DFT results

According to DSH, B2PAs in P-4m2 (under 16 GPa) has a calculated smallest valence-to-conduction band gap at the same k-point of 1.900 eV.
According to HISS, Rb2MnCl4 in I4/mmm has a magnetic moment of 0.00 μ_B/atom.
At the DFT (PBEsol) level, HfZr2Co3Ni3Ga3 in Imm2 shows a DOS within ~0.4 eV of EF of 0.831 states/eV per atom, a spin polarisation near the Fermi level of -2.85 %, a largest on-site spin moment of 0.232 μB and an alloy formation enthalpy from the F-43m parent compounds HfCoNiGa and ZrCoNiGa of 0.122 meV atom⁻¹.
At the r2SCAN meta-GGA level, Ir4Ni in R-3m (remark: without LO-TO splitting) shows a highest-frequency Γ mode without LO–TO splitting of 261 cm^-1.
According to BLYP, HfMoGa in Imma has a DOS within ~0.2 eV of EF of 0.712 states/eV per atom.
At the DFT (PBEsol) level, Ge2SnS4 in C2/m shows an average nearest-neighbor distance around S (CN = 4) of 2.628 Å.
According to vdW-DF3-opt1, LaIrH6 in R-3m (+1.2% biaxial strain in the (11-20) plane) has an E(ε) − E(0) of 1.224 meV atom⁻¹ and a mean biaxial stress (tension positive) of 1.825 GPa.
Measurements on LuTe (Fm-3m) find a volume of 26.48 Å³/atom (diffraction). At the CHGNet 0.3.0 (machine-learned potential) level, LuTe in P4/nmm (remark: doubtful: it relaxed to a cell whose proportions differ from the given one's by over 8%) shows a mean atomic volume of 27.6 Å³/atom.
At the DFT (PBEsol) level, Mg5CdZn2O8 in P4/mmm (remark: without LO-TO splitting) shows a highest-frequency Γ mode without LO–TO splitting of 637 cm^-1.
According to AK13, KGaGeSe2S2 in C2 (remark: doubtful) has an average electron effective mass of 2.85 m_e.
According to DFT (PBEsol), TlSb2O4Br in P4/mmm has an εs of 32.2.
According to optB86b-vdW, ZrPt2S5Se in Cm has a calculated smallest valence-to-conduction band gap at the same k-point of 0.676 eV.